Crystal, Space group, System, Theory, Remark, Result, experimental value
TiHfN2, P-6m2, -, PBEsol, -, energy of formation -1.9 eV/atom, -
boron nitride (BN), F-43m, external pressure of 3 GPa, optB88-vdW, -, hole mass (harmonic mean over directions) 0.536 m_e, -
HgCdBr4, -, 2D sheet, HSE06, -, electron affinity 4.6 eV, -
CuAl, P-6m2, -, LDA (VWN), -, density of states within about 0.2 eV of the Fermi level 0.242 states/eV per atom; mean Fermi velocity 8.529 10⁵ m/s, -
BiAl10InBa10, Pmm2, +0.8% biaxial strain parallel to (001), SevenNet-l3i5 (machine-learned potential), -, "energy relative to the unstrained cell 0.532 meV/atom; mean in-plane stress, positive in tension 0.326 GPa", -
TiC3O8, Cmmm, -, PBEsol, without LO-TO splitting, top optical phonon 1076 cm-1, -
AlRhRu, P3m1, lattice parameters set to CoRhAl values, RPBE, -, calculated band gap 0.0 eV, -
NiPd, P-3m1, -3% biaxial strain parallel to (0001), PBEsol, -, strain normal to the (0001) plane 2.947 %, -
Si8CGe7, C2, -0.75% biaxial strain in the (001) plane, PET-MAD-S 1.6 (machine-learned potential), -, volume 19 Å³/atom, -
SnGeSi5C5, Cm, -1% biaxial strain parallel to (001), GFN1-xTB (tight binding), -, density of states within about 0.4 eV of the Fermi level 0.180 states/eV per atom, -
MoTaCN, Pmm2, -, PW91, -, density of states within about 0.2 eV of the Fermi level 0.117 states/eV per atom, -
SnCu3Ag3Sb, Pmm2, external pressure of 4 GPa, PBE, -, volume 17 Å³/atom, -
zinc-blende GaN, F-43m, +2% biaxial strain in the (110) plane, PET-OMAD-S (machine-learned potential), -, volume 12 Å³/atom, unstrained GaN (P63mc): volume 11.52 Å³/atom (diffraction)
Pt4S3Se5, P3m1, -, rev-vdW-DF2, -, density of states within about 0.4 eV of the Fermi level 0.219 states/eV per atom, -
Ga2PAs, R3m, -, RPBE, -, calculated band gap 0.6 eV, "GaP0.5As0.5 (alloy, F-43m): band gap 2.05 eV"
In4NPAs2, R3m, -, r2SCAN+D4, -, density of states within about 0.2 eV of the Fermi level 0.072 states/eV per atom, -
KLaTe2, R-3m, +1% uniaxial strain along [1-100], revPBE, -, calculated smallest direct gap 2.225 eV, -
kesterite CZGeSe, -, uniaxial [110] strain of -3%, PBEsol, -, lattice constant c 11.28 Å; density 5.678 g/cm³; mean distance to the nearest neighbour 2.382 Å; shortest distance from Zn to its first shell of neighbours 2.427 Å; longest distance from Zn to its first shell of neighbours 2.435 Å; mean transverse strain 0.935 %, "unstrained Cu2ZnGeSe4 (tetragonal): density 5.48 g/cm³; unstrained Cu2ZnGeSe4 (I-4): a = 5.607, c = 11.04 Å (powder XRD)"
PbSb2Te4, R-3m, -, HSE06, -, calculated band gap 0.4 eV, -
NbTaP4, Cm, uniaxial [100] strain of +2.4%, PBEsol, -, calculated band gap 0.0 eV, -
PdAu, R-3m, +2.4% uniaxial strain along [1-100], PBE, -, volume 17 Å³/atom, -
ZnCdS2, R3m, lattice parameters set to CdZnSe2 values, Stillinger-Weber (force field), without LO-TO splitting, top optical phonon 393 cm-1, -
Nb3AsP2, Cm, Cm atomic arrangement with 50% mixed pairs, LDA, doubtful: it includes the strain energy of another functional's geometry, energy relative to the Cm order with 42% unlike pairs -1.094 meV/atom, -
K3Rb2Cl5, C2/m, -1.2% biaxial strain parallel to (010), SevenNet-0 (machine-learned potential), -, volume 30 Å³/atom, -